GGA-PBEsol run on Ni₃Al₂Ge₂ (No. 166) finished: elastic shear modulus = 39 GPa, elastic modulus = 108 GPa
r²SCAN+rVV10 run on Ba₂CuSi₃ (No. 191) finished: elastic shear modulus = 47 GPa, elastic modulus = 112 GPa
r²SCAN+D4 run on HfS₂ (hafnium disulfide) (No. 227) finished: elastic shear modulus = 34 GPa, elastic modulus = 83 GPa
r²SCAN run on KGd2H2S2 (P63/mmc) finished: elastic shear modulus = 33 GPa, elastic modulus = 82 GPa
r²SCAN+U run on Cu3HfTa3O11 (C2/c) finished: elastic shear modulus = 47 GPa, elastic modulus = 129 GPa
r²SCAN run on Ni₂Rh₃ (No. 11) finished: elastic shear modulus = 82 GPa, elastic modulus = 221 GPa
r²SCAN+U run on Sr₄MnTiO₈ (No. 65) finished: elastic shear modulus = 84 GPa, elastic modulus = 210 GPa
r²SCAN run on La₂Si₂O₇ (lanthanum disilicate) (No. 11) finished: elastic shear modulus = 43 GPa, elastic modulus = 113 GPa
GGA-PBEsol run on Ba₄HfO₆ (No. 167) finished: elastic shear modulus = 39 GPa, elastic modulus = 103 GPa
r²SCAN+rVV10 run on Bi2Cd3OF10 (R-3m) finished: elastic shear modulus = 29 GPa, elastic modulus = 79 GPa
r²SCAN run on CuSb (P63/mmc) finished: elastic shear modulus = 26 GPa, elastic modulus = 70 GPa
r²SCAN+rVV10 run on Li₂HfTe₃ (No. 12) finished: elastic shear modulus = 23 GPa, elastic modulus = 57 GPa
r²SCAN run on SrAu2SnSe4 (C2221) finished: elastic shear modulus = 8 GPa, elastic modulus = 23 GPa
r²SCAN run on Ti₃ZnO (No. 63) finished: elastic shear modulus = 98 GPa, elastic modulus = 243 GPa
r²SCAN run on MnIr₂Al₄ (No. 166) finished: elastic shear modulus = 85 GPa, elastic modulus = 219 GPa
r²SCAN run on kesterite-type Ag₂ZnGeS₄ finished: elastic shear modulus = 18 GPa, elastic modulus = 50 GPa
r²SCAN run on Ti₆O₇N₃ (No. 8) finished: elastic shear modulus = 90 GPa, elastic modulus = 236 GPa
r²SCAN run on MnAl₂O₅ (No. 15) finished: elastic shear modulus = 139 GPa, elastic modulus = 347 GPa
r²SCAN run on Ti₂Ni₄Pd₅Zn (No. 123) finished: elastic shear modulus = 80 GPa, elastic modulus = 212 GPa
r²SCAN run on ZnC2O4 (P21/c) finished: elastic shear modulus = 35 GPa, elastic modulus = 87 GPa
r²SCAN+rVV10 run on KLa3Te4 (I4/mmm) finished: elastic shear modulus = 25 GPa, elastic modulus = 65 GPa
r²SCAN+rVV10 run on ScZr₅ZnSb (No. 5) finished: elastic shear modulus = 40 GPa, elastic modulus = 105 GPa
r²SCAN run on Mg4S5Cl6 (P-1) finished: elastic shear modulus = 7 GPa, elastic modulus = 17 GPa
r²SCAN run on Co2Ni5Ga4Sb4 (R-3m) finished: elastic shear modulus = 66 GPa, elastic modulus = 170 GPa
r²SCAN+rVV10 run on RbF (P63/mmc) finished: elastic shear modulus = 14 GPa, elastic modulus = 36 GPa [lab value: RbF (Fm-3m): shear modulus = 12.7 GPa (single crystal, Voigt-Reuss-Hill average of single-crystal constants); RbF (NaCl structure, Fm-3m): Young's modulus = 33.35 GPa (polycrystal, 298 K, Voigt-Reuss-Hill average of single-crystal constants, from single-crystal elastic constants)]
r²SCAN+rVV10 run on MgNiAs (No. 216) finished: elastic shear modulus = 45 GPa, elastic modulus = 119 GPa
r²SCAN+rVV10 run on RaAgBiTe₃ (No. 63) finished: elastic shear modulus = 20 GPa, elastic modulus = 51 GPa
r²SCAN+U+rVV10 run on Sr7MnTaW7O32 (P1) finished: elastic shear modulus = 32 GPa, elastic modulus = 83 GPa
r²SCAN+rVV10 run on Lu₆Bi₉MgTe₂₄ (No. 160) finished: elastic shear modulus = 14 GPa, elastic modulus = 35 GPa
r²SCAN run on RhCu₃H (No. 123) finished: elastic shear modulus = 62 GPa, elastic modulus = 167 GPa
r²SCAN run on MoTe2O7 (P21/c) finished: elastic shear modulus = 23 GPa, elastic modulus = 55 GPa
r²SCAN run on Ag9Cu3V4O16 (P1) finished: elastic shear modulus = 16 GPa, elastic modulus = 46 GPa